First-principles data

Al4NiPt2Co (Pmmm, No. 47) was studied in rVV10, where its magnetic moment equals 0.11 μB/atom.
Within PBEsol+SOC, U2SOTe2 (P21/m) (2 + 2 superlattice) is found to have a magnetic moment of 0.55 μB/atom.
Co2Al (Fd-3m, No. 227) was studied in HSE06, where its magnetic moment equals 1.17 μB/atom.
Co2Ru3Os3Sc4 (R-3m, No. 166) (1/1 superlattice) was studied in LDA (VWN), where its magnetic moment equals 0.06 μB/atom.
Within optPBE-vdW, WPtRhCo (Pma2) (2 + 2 superlattice) is found to have a magnetic moment of 0.21 μB/atom.
FeMnB (P4/mbm, No. 127) (1/1 superlattice) was studied in PBEsol, where its magnetic moment equals 0.51 μB/atom.
TiCo2Si (Fm-3m) was studied in vdW-DF-cx, where its magnetic moment equals 0.48 μB/atom. Experimentally, it has a saturation moment per atom of 0.49 μB (L2_1).
MoCrGe2O4 (R-3m, No. 166) (1/1 superlattice) was studied in r²SCAN, where its magnetic moment equals 0.37 μB/atom.
ordered MnFe2Sn0.5Si0.5 (P4/mmm, No. 123) (1/1 superlattice) was studied in LDA, where its magnetic moment equals 0.76 μB/atom.
Within BLYP, FeKO3 (Pm-3m, No. 221) is found to have a magnetic moment of 0.80 μB/atom.
Within PBEsol, Pt3Ni3Mo2 (R-3m, No. 166) (1/1 superlattice) (remark: doubtful) is found to have a magnetic moment of 0.26 μB/atom.
ordered Fe2In0.5Ga0.5 (P-3m1, No. 164) (1/1 superlattice) was studied in PBEsol, where its magnetic moment equals 1.49 μB/atom.
Ni3Fe2Ca (P6/mmm, No. 191) was studied in PBEsol, where its magnetic moment equals 1.16 μB/atom.
Within PBEsol, Cu6PtNiCo2 (Pm, No. 6) is found to have a magnetic moment of 0.31 μB/atom.
VNbTe4 (P-3m1, No. 164) (4/4 superlattice) was studied in r²SCAN+D3(BJ), where its magnetic moment equals 0.22 μB/atom.
Co2PtCu3 (Amm2) was studied in PBEsol, where its magnetic moment equals 0.60 μB/atom.
Within LDA, UAsSe (P4/nmm, No. 129) is found to have a magnetic moment of 0.73 μB/atom. Measurements on it find a saturation moment per atom of 0.43 μB (4.2 K, spontaneous moment from easy-axis magnetisation).
Cu3Au-type Ni3Mn was studied in MS-PBEl, where its magnetic moment equals 1.36 μB/atom. Experimentally, it has a saturation moment per atom of 1.02 μB (Cu3Au type (L1_2)).
CsHoSe2 (R-3m, No. 166) was studied in PBEsol, where its magnetic moment equals 1.00 μB/atom.
Within MS-B86bl, KErO2 (R-3m) is found to have a magnetic moment of 0.75 μB/atom.
Within PBEsol+U, CeSeCl (P4/nmm, No. 129) is found to have a magnetic moment of 0.33 μB/atom.
Within PBEsol, MoWCo8Pt2 (P-4m2) (1 + 1 superlattice) is found to have a magnetic moment of 0.45 μB/atom.
Within PBEsol, AuFeY2 (P4/mmm, No. 123) (remark: doubtful) is found to have a magnetic moment of 0.25 μB/atom.
Within WC, PdPtFe2Ge2 (P4mm, No. 99) is found to have a magnetic moment of 0.63 μB/atom.
Within MS1, GdAl2 (Fd-3m) is found to have a magnetic moment of 2.53 μB/atom. As measured, GdAl2 (Fd-3m) has a saturation moment per atom of 2.37 μB.
Within PBEsol, Ce2NiZn3 (Pmm2) is found to have a magnetic moment of 0.08 μB/atom.
ordered Fe2NiAl0.5Ga0.5 (P-4m2, No. 115) (1/1 superlattice) was studied in WC, where its magnetic moment equals 1.16 μB/atom.
NiPt2 (I4/mmm, No. 139) was studied in HSE06, where its magnetic moment equals 0.57 μB/atom.
MnVFeSi (F-43m) (1 + 1 superlattice) was studied in LDA (remark: not the ground state), where its magnetic moment equals 0.63 μB/atom.
ordered MnPd2Si0.5Ge0.5 (Amm2, No. 38) (1/1 superlattice) was studied in MGGAC, where its magnetic moment equals 1.09 μB/atom.
Within PBEsol, MnCo3Al4 (P4/mmm) (remark: doubtful: a reported test of magnetic order or of stability may not show what is said of it) is found to have a magnetic moment of 0.22 μB/atom.
Within PBEsol, Ag2Zn4NiFe (P4/mmm, No. 123) is found to have a magnetic moment of 0.26 μB/atom.